First-principles data

Compound, Symmetry, Case, Method, Remark, Result, lab value
Pb2CdS3, P-3m1, -, HSE06 hybrid DFT, -, calculated widest gap in the density of states around EF 1.383 eV; calculated HOMO-LUMO energy gap ΔEHL 1.383 eV, -
bridgmanite (magnesium metasilicate), Pnma, "As_Mg defect, site fraction 1/8", MVS, -, calculated widest gap in the density of states around EF 2.439 eV; calculated HOMO-LUMO energy gap ΔEHL 1.857 eV, "undoped MgSiO3 (enstatite, Pbca): band gap 8.8 eV (300 K, normal-incidence specular reflectance)"
orthorhombic In₃Ga₃Al₂N₈, C222, -, TM, -, calculated widest gap in the density of states around EF 1.079 eV; calculated HOMO-LUMO energy gap ΔEHL 1.079 eV, -
orthorhombic Mg₃S₂Se, Immm, "P_S defect, site fraction 1/18", r2SCAN+D3(BJ)-ATM, doubtful, calculated widest gap in the density of states around EF 2.236 eV, -
rhombohedral YSc₆InN₈, R3m, "neutral V_Sc defect (site 5 of 6), 48 atoms/cell", r2SCAN+D3(BJ)-ATM, "doubtful: the moment doesn't fit the electron count, so bands are partly filled on this k-mesh", calculated widest gap in the density of states around EF 0.596 eV; calculated HOMO-LUMO energy gap ΔEHL 0.000 eV, -
monoclinic cesium trifluoromethoxide (CsCOF₃), P2₁/c, -, HSE12, -, calculated widest gap in the density of states around EF 8.283 eV; calculated HOMO-LUMO energy gap ΔEHL 8.283 eV, -
double perovskite Sr2AlTaO6, Fm-3m, "Fe substituting for Ta, 1 in 4", HSEsol, -, calculated widest gap in the density of states around EF 2.350 eV; calculated HOMO-LUMO energy gap ΔEHL 2.350 eV; total magnetization of the cell 3 Bohr magnetons; highest spin magnetic moment among all atomic sites 2.697 Bohr magnetons, -
monoclinic MgHgZnS₃, C2, "Au_Hg defect, site fraction 1/5", HSE06 hybrid DFT, -, calculated widest gap in the density of states around EF 1.232 eV; calculated HOMO-LUMO energy gap ΔEHL 0.802 eV; total magnetization of the cell 1 Bohr magnetons; highest spin magnetic moment among all atomic sites 0.311 Bohr magnetons, -
Pb3Sn3SSe5, P3m1, -, TASK, -, calculated widest gap in the density of states around EF 0.807 eV; calculated HOMO-LUMO energy gap ΔEHL 0.807 eV, -
Ruddlesden-Popper Sr2TiO4, I4/mmm, -, MN15, -, calculated widest gap in the density of states around EF 5.302 eV; calculated HOMO-LUMO energy gap ΔEHL 5.302 eV, "band gap 3.25 eV (powder, photoelectrochemical photocurrent spectrum)"
orthorhombic BaCaZnS₃, Cmcm, -, HSE06 hybrid DFT, -, calculated widest gap in the density of states around EF 3.136 eV; calculated HOMO-LUMO energy gap ΔEHL 3.136 eV, -
orthorhombic Y₂ScInN₄, Pmm2, "neutral V_Y defect (site 2 of 2), 32 atoms/cell", HSE06 hybrid DFT, -, calculated widest gap in the density of states around EF 1.731 eV; calculated HOMO-LUMO energy gap ΔEHL 0.000 eV, -
CdP2, Pna21, "Ga substituting for P (site 2 of 2), 1 in 16", PBEsol+U, -, calculated widest gap in the density of states around EF 0.346 eV; calculated HOMO-LUMO energy gap ΔEHL 0.346 eV, undoped CdP2 (phase not stated): band gap 2.02 eV
clinopyroxene magnesium metagermanate, C2/c, "Ga_Mg defect (site 1 of 2), site fraction 1/8", HSE06 hybrid DFT, -, calculated widest gap in the density of states around EF 4.032 eV; calculated HOMO-LUMO energy gap ΔEHL 0.000 eV, "undoped MgGeO3 (Pbca): optical gap 5.68 eV (polycrystal, 295 K, diffuse reflectance)"
VTaO4, P2/c, "neutral O vacancy (next to 1 Ta and 2 V), 24-atom cell", r2SCAN meta-GGA, -, calculated widest gap in the density of states around EF 0.231 eV; calculated HOMO-LUMO energy gap ΔEHL 0.105 eV, -
KTaO3, Pm-3m, "Zr substituting for Ta, 1 in 8", BEEF-vdW, -, calculated widest gap in the density of states around EF 2.254 eV; calculated HOMO-LUMO energy gap ΔEHL 0.000 eV, "undoped KTaO3 (perovskite, cubic, Pm-3m): band gap 3.65 eV (77 K, second of two analyses, Faraday effect)"
orthorhombic Ga₂AlP₂As, Pmm2, "Ge_Al defect (next to 2 As and 2 P), site fraction 1/4", r2SCAN+D3(BJ)-ATM+SOC, -, calculated widest gap in the density of states around EF 1.083 eV; calculated HOMO-LUMO energy gap ΔEHL 0.000 eV, -
monoclinic Sr₂ZnNBi, P2₁/m, -, HSE06 hybrid DFT, -, calculated widest gap in the density of states around EF 0.627 eV; calculated HOMO-LUMO energy gap ΔEHL 0.627 eV, -
orthorhombic SrCaGa₄O₈, Imm2, "neutral Sr_Ga defect, 28 atoms/cell", GW (G₀W₀@r2SCAN), -, calculated widest gap in the density of states around EF 3.099 eV; calculated HOMO-LUMO energy gap ΔEHL 1.526 eV, -
rhombohedral Y₂Sc₂GaN₅, R3m, -, HSE06 hybrid DFT, -, calculated widest gap in the density of states around EF 1.350 eV; calculated HOMO-LUMO energy gap ΔEHL 1.350 eV, -
rhombohedral YInSe₃, R3m, "S_Se defect (next to 1 In), site fraction 1/21", HSE06+D3(BJ), -, calculated widest gap in the density of states around EF 1.528 eV; calculated HOMO-LUMO energy gap ΔEHL 1.528 eV, -
scheelite-type yttrium orthovanadate, -, "Ag_Y defect, site fraction 1/4", EV93, -, calculated widest gap in the density of states around EF 2.229 eV; calculated HOMO-LUMO energy gap ΔEHL 0.358 eV, "undoped YVO4 (zircon, I41/amd): band gap 3.8 eV (single crystal, optical absorption and reflectance)"
Bi2O2Se, I4/mmm, "Cr substituting for Bi, 1 in 10", r2SCAN meta-GGA, "doubtful: the run may have ended in a false, metastable or unconverged electronic or spin state", calculated widest gap in the density of states around EF 0.983 eV; calculated HOMO-LUMO energy gap ΔEHL 0.000 eV, -
4H-silicon carbide, -, "Ti_Si defect (site 1 of 2), doped with 6.25% titanium", mTASK, -, calculated widest gap in the density of states around EF 3.101 eV; calculated HOMO-LUMO energy gap ΔEHL 3.101 eV, "undoped SiC (4H, P63mc): band gap 3.26 eV (indirect)"